Formula; Symmetry; Case; experiment; Method; Remark; Result
CaZrHf2O7; C2, #5; (001) biaxial strain, ε = +1%; -; hybrid DFT (HSE06); without LO-TO splitting; top zone-centre optical mode 840 1/cm
LaNiCuGa; R3m; +3% uniaxial strain along [1-100]; -; DFT-PBEsol; -; wavenumber of the lowest-lying optical phonon at the Brillouin zone centre (negative if imaginary) 83.29 1/cm
BaCd2; Fd-3m, #227; -; -; DFT (r2SCAN); -; "DOS near EF (about ±0.2 eV) 0.935 states/eV per atom; direction-averaged ωp 4.206 eV; orientation-averaged ρλ product 13.59 10⁻¹⁶ Ω m²"
ScCo2Al; Fm-3m, #225; cell parameters taken from ScCo2Sn; -; DFT (r2SCAN); -; "DOS near EF (about ±0.2 eV) 0.338 states/eV per atom; avg. Fermi velocity vF 2.892 10⁵ m/s; max. atomic spin moment ms 0.191 μB"
TiRh2Zn; Fm-3m, #225; -; -; DFT (r2SCAN); -; computed energy gap 0.00 eV
BaLaCuS3; Cmcm, #63; -; -; DD-r²SCANH; -; computed energy gap 2.70 eV
ZrAuIn; F-43m, #216; (111) biaxial strain, ε = -1.5%; -; DFT-PBEsol; -; atomic volume 21.6 Å³ per atom
ScIn2N3; Imm2; -; -; PET-OMAD-S (machine-learned potential); without LO-TO splitting; top zone-centre optical mode 577 1/cm
Y4AgCd; P4/mmm, #123; -; -; DFT-PBEsol; -; "elastic modulus C33 66.13 GPa; elastic modulus C44 34.64 GPa; direction-averaged ωp 2.868 eV; ab-plane unscreened plasma frequency 3.342 eV; Drude plasma energy ħω_p along the c axis 1.524 eV; orientation-averaged ρλ product 15.26 10⁻¹⁶ Ω m²"
LuIr; P63/mmc, #194; -; -; DFT (r2SCAN); -; "unit-cell edge length a 4.324 Å; lattice parameter c 5.311 Å; ρ 14.18 g/cm³; avg. NN distance rNN 2.742 Å; shortest Ir–neighbor distance in the first coordination shell 2.656 Å; longest center-to-vertex distance in the Ir coordination polyhedron 2.827 Å"
Zr4Nb3; I4/mmm, #139; cell parameters taken from Ta4Nb3; -; DFT (r2SCAN); -; "avg. NN distance rNN 2.842 Å; average Zr-site bond length (8 nearest neighbors) 2.875 Å"
CaMgSe2; P-4m2, #115; -; -; DFT-PBEsol; -; "frequency of the highest optical mode at Γ in the computed cell 278.9 1/cm; excess enthalpy over a mechanical mixture of F-43m MgSe and F-43m CaSe 28.66 meV/atom"
K2BaPtO4; I-4m2, #119; -; -; hybrid DFT (HSE06); -; "elastic modulus C44 12.22 GPa; Voigt-Reuss-Hill Poisson ratio ν_VRH 0.306; longitudinal acoustic velocity (polycrystalline average) 4.070 km/s; shear sound speed (polycrystalline) 2.150 km/s; θD from the mean sound velocity 275.7 K"
In3Ga2B2Bi7; R3m, #160; -; -; DFT-PBEsol; -; ΔHf 0.41 eV/atom
chalcopyrite LiInTe2; -; -; -; r²SCAN+D3(BJ); without LO-TO splitting; top zone-centre optical mode 334 1/cm
CaNi4AsP2; P4/mmm, #123; -; -; hybrid DFT (HSE06); -; atomic volume 13.7 Å³ per atom
roquesite (CuInS2); -; under 3 GPa; CuInS2 (I-42d) at ambient pressure: volume = 21.04 Å³/atom (diffraction); DFT (r2SCAN); -; atomic volume 20.5 Å³ per atom
CsRbPbBrI3; Imm2, #44; -; -; optB88-vdW; -; atomic volume 50.5 Å³ per atom
Nb5Mo; Cmmm, #65; -2.4% [010] uniaxial strain; -; DFT-PBEsol; -; "DOS near EF (about ±0.2 eV) 1.198 states/eV per atom; E_strain 1.559 meV/atom; uniaxial stress (+ tensile, − compressive) -1.376 GPa"
MgNiO2; I41/amd, #141; +2% (001) biaxial strain, out-of-plane dimension fixed; -; hybrid DFT (HSE06); not the ground state; wavenumber of the lowest-lying optical phonon at the Brillouin zone centre (negative if imaginary) 192.8 1/cm
TiCoSi; P4/nmm, #129; -; -; SevenNet-l3i5 (machine-learned potential); -; atomic volume 13.3 Å³ per atom
HfMoSi2C4; P3m1; +2% biaxial strain in the (0001) plane; -; DFT-PBEsol; -; "E_strain 11.44 meV/atom; mean in-plane normal stress in the tension-positive convention 7.229 GPa"
baddeleyite-type TaNO; -; -; -; DFT-PBEsol; -; "wavenumber of the lowest-lying optical phonon at the Brillouin zone centre (negative if imaginary) 131.3 1/cm; average κL at 300 K 25.97 W/(m·K); mean κ_lat of the monoisotopic crystal at T = 300 K 25.98 W/(m·K)"
CuPd2In; Fm-3m, #225; -; -; PET-OMAD-S (machine-learned potential); -; atomic volume 15.0 Å³ per atom